Within DFT (PBEsol), Cs2KInI4 (P2/m, No. 10) is found to have a volume of 48 Å³ per atom.
Ba4Ge3O10 (I4/mmm) (-0.75% uniaxial strain along [110]) was studied in optPBE-vdW, where its volume equals 14 Å³ per atom.
Within DFT-LDA, Mg2AgAlS4 (I-42m, No. 121) is found to have a volume of 21 Å³ per atom.
cobalt disilicide (I4/mcm, No. 140) (external pressure of 3 GPa) was studied in GFN1-xTB (tight binding), where its volume equals 13 Å³ per atom. Experimentally, CoSi2 (Fm-3m) at ambient pressure has a volume of 12.87 Å³/atom (diffraction).
Ga3AlBi3N (Pmm2, No. 25) was studied in PET-OMat-S (machine-learned potential), where its volume equals 25 Å³ per atom.
Pt2CuGa (P4/mmm, No. 123) was studied in AM05, where its volume equals 14 Å³ per atom.
Within r2SCAN meta-GGA, metacinnabar (mercuric sulfide) (-0.5% strain applied along the [001] axis) is found to have a volume of 26 Å³ per atom. As measured, unstrained HgS (F-43m) has a volume of 25.05 Å³/atom (diffraction).
Within HSE06 hybrid DFT, InSbO3 (R3m, No. 160) is found to have a volume of 16 Å³ per atom.